First-principles data

PBE+D3(BJ) gives BaZrO2I2 in P4mm, #99 (remark: without LO-TO splitting) a top zone-centre optical mode of 473 cm^-1.
HSE06 gives In6Se7 in P21/m, #11 a computed VBM–CBM gap of 0.50 eV. When it is measured, the band gap is 0.77 eV (20 K, microtransmittance).